Task: estimate the PET-OMat-S (machine-learned potential) result for NiAg5In4 (C2/m).
Answer: bulk modulus 64 GPa

Task: estimate the r2SCAN50 result for ordered PbSe₀.₅Te₀.₅ (P3̄m1, #164).
Answer: theoretical smallest direct gap 3.192 eV
Experimentally, PbSe0.5Te0.5 (alloy, Fm-3m) has a band gap of 0.3 eV (300 K, optical gap).

Q: What does LDA give for C₆H₆Cl₂N₂O (P1̄, #2) (remark: doubtful)?
A: The hole mass (harmonic mean over directions) is 3.701 m_e.

Q: What does LDA (VWN) give for CaSnS2 (P4/nmm) (started as Pmn21) (remark: doubtful: it includes the strain energy of another functional's geometry)?
A: The energy relative to the P21/m structure is 0.05 meV/atom.